Within PBEsol, trigonal AlScN2 (P-3m1, #164) ((0001) in-plane biaxial strain of +1.5%) is found to have an average volume per atom of 10.0 Å^3/atom.
trigonal NbTa2Na3O9 (P-3m1, #164) was studied in SevenNet-l3i5 (machine-learned potential), where its bulk modulus K equals 188 GPa.
K2CoPdF6 (P4/mmm) (on the lattice of K2CoNiF6) was studied in PBEsol, where its largest on-site spin moment equals 2.364 Bohr magnetons.
Within MACE-MPA-0+D3(BJ) (machine-learned potential), trigonal Sn5S9Se (P3m1, #156) is found to have an average volume per atom of 22.6 Å^3/atom.
As measured, Pd7Gd3P4 (C2/m) has a = 15.348, b = 3.999, c = 9.386 Å (293 K, X-ray diffraction, on the paper's own axes). Within PBE+U, monoclinic Pd7Gd3P4 (C2/m, #12) is found to have a unit-cell parameter a of 15.50 Å, a unit-cell parameter b of 4.026 Å, a c lattice constant of 9.469 Å and a β angle of the conventional unit cell of 125.6 deg.
Within PBE, orthorhombic HgLi2GeO4 (C2221, #20) ([010] axis strained uniaxially by -1.5%) is found to have an E_strain of 0.716 meV atom⁻¹ and a tension-positive uniaxial stress of -1.127 GPa.
PdS2 (P63/mmc) was studied in SCAN (remark: doubtful: it includes the strain energy of another functional's geometry), where its relative total energy (Pbca phase taken as zero) equals 397.2 meV atom⁻¹.
Within PET-OMat-S (machine-learned potential), trigonal SnSi3 (P-3m1, #164) is found to have an average volume per atom of 23.9 Å^3/atom.
Experiment gives unstrained GaInS3 (P61) a band gap of 2.73 eV (imaging spectroscopic ellipsometry). Within PBE0@PBE, monoclinic GaInS3 (C2/m, #12) (+2% (100) biaxial strain, out-of-plane dimension fixed) is found to have a theoretical E_g of 1.96 eV.
tetragonal PbSnCs2Cl6 (P4/mmm, #123) ((001) in-plane biaxial strain of +1%) was studied in PET-MAD-S 1.6+D3(BJ) (machine-learned potential), where its average volume per atom equals 35.5 Å^3/atom.
monoclinic GaAsP2Se6 (P21, #4) (+2% (100) biaxial strain, out-of-plane dimension fixed) was studied in PBEsol, where its theoretical lowest direct bandgap equals 0.561 eV.
Within HSE06, orthorhombic TiSnBa2O6 (Amm2, #38) is found to have a theoretical E_g of 3.77 eV.